With PBE, we obtain for rock-salt LaAs in Fm-3m a bulk modulus K of 66 GPa. Experiment gives it a bulk modulus of 92 GPa. With EAM (force field), we obtain for hcp rhenium in P6_3/mmc, #194 (at 5 GPa) a mean atomic volume of 15 Å³/atom. Experiment gives Re (P63/mmc) at ambient pressure a volume of 14.71 Å³/atom (diffraction). With PET-OMat-S (machine-learned potential), we obtain for PtPdSi2 in P2_1/m, #11 (-1% biaxial strain in the (010) plane) a lowest optical phonon frequency at Γ (imaginary shown as negative) of 44.07 cm⁻¹. Calculations on Hf2ZrTiO8 in C222, #21 with HSE06 yield a computed bandgap energy of 4.6 eV. With PET-OMat-S (machine-learned potential), we obtain for alpha-nickel(II) sulfide (-1.2% biaxial strain in the (0001) plane) (remark: without LO-TO splitting) an ω_max(Γ) of 296 cm⁻¹. Experimentally, unstrained NiS (R3m) has a highest zone-centre phonon of 370 cm⁻¹ (Raman). With r2SCAN, we obtain for InGaS3 in P6_3/mmc, #194 a mean atomic volume of 21 Å³/atom. Calculations on Sr3CuFe2O6 in P4/mmm, #123 (+2.25% uniaxial strain along [100]) with PBE yield a mean atomic volume of 14 Å³/atom. Calculations on GaAlN2 in Cm (+2.4% biaxial strain in the (001) plane, other dimensions held) with HSE06@PBE yield a computed minimum direct band gap of 3.616 eV. With PBE, we obtain for FeVO4 in Immm a cell length a of 5.661 Å, a b of 6.281 Å, a cell parameter along the c axis of 6.408 Å, a calculated density of 4.979 g/cc and an average distance from each atom to its closest neighbor of 1.883 Å. Experimentally, FeVO4 (P-1) has a density of 3650 kg/m³, or 3.65 g/cm³. With LDA, we obtain for Mg2HgZn3Te6 in P3m1 a hole effective mass mh* harmonically averaged over directions of 0.203 mₑ. With LDA (VWN), we obtain for TiNb in Pm-3m (remark: doubtful) a mean Fermi velocity ⟨vF⟩ of 3.764 10⁵ m/s. With LDA, we obtain for Ni2CuSn in F-43m (at 6 GPa) a N(E) within ~0.2 eV of EF of 0.509 states/eV per atom and a mean Fermi velocity ⟨vF⟩ of 6.575 10⁵ m/s. With MACE-MPA-0 (machine-learned potential), we obtain for CaZnO2 in Cmmm, #65 a mean atomic volume of 16 Å³/atom. With PBEsol, we obtain for Ni3TeO6 (nickel orthotellurate) in R3, #146 a mean atomic volume of 10 Å³/atom. In the lab, it shows a volume of 10.34 Å³/atom (diffraction). Calculations on an atomically thin sheet of VReS4 (-1% biaxial strain in its plane) with AM05 yield a VBM depth below vacuum of 5.7 eV. With EAM (force field), we obtain for Fe2CoNi in Pmmm, #47 (-1% uniaxial strain along [010]) a mean atomic volume of 11 Å³/atom. With r²SCAN+rVV10, we obtain for CoPd in Pm-3m, #221 (on the lattice of CoFe) a N(E) within ~0.2 eV of EF of 0.852 states/eV per atom, a spin polarisation near the Fermi level of -82.97 %, a VRH shear modulus G of 75.70 GPa, an aggregate Young's modulus Y (VRH) of 211.5 GPa, a second-order elastic constant C11 of 358.6 GPa and a second-order elastic constant C12 of 332.6 GPa. Calculations on KBe2BO3F2 in R32, #155 (-1.6% uniaxial strain along [11-20]) with mBJ (remark: doubtful: the pseudopotential, basis or grid may have caused an error) yield a computed bandgap energy of 10.1 eV. In the lab, unstrained KBe2BO3F2 (R32) shows an optical gap of 9.7 eV (7 K, lowest). Calculations on Rb3TiF7 in P4/mbm, #127 (-1.5% uniaxial strain along [100]) with PBE yield a strain energy per atom of 0.347 meV/atom and a uniaxial stress σ (positive in tension) of -0.262 GPa. With HSE06, we obtain for R8 Si in R-3 (remark: doubtful: the gap is so narrow that the bands may be crossed or inverted) a computed minimum direct band gap of 1.157 eV. As measured, Si (Fd-3m) has a smallest direct gap of 3.4 eV (298 K, at Γ). With PBE+D3(BJ), we obtain for WSe3 in Pm-3m a N(E) within ~0.2 eV of EF of 0.740 states/eV per atom and a relative total energy (P-421m phase taken as zero) of 183.7 meV/atom. With SevenNet-0+D3(BJ) (machine-learned potential), we obtain for Sc6AlN7 in Immm a bulk modulus K of 218 GPa. With PBE, we obtain for Sr10Ge3Si3 in F222, #22 (+3% biaxial strain in the (100) plane) (remark: doubtful) a N(E) within ~0.4 eV of EF of 0.436 states/eV per atom. Calculations on NbSiC2 in P63mc with PBEsol yield a second-order elastic constant C33 of 395.6 GPa and a second-order elastic constant C44 of 42.17 GPa.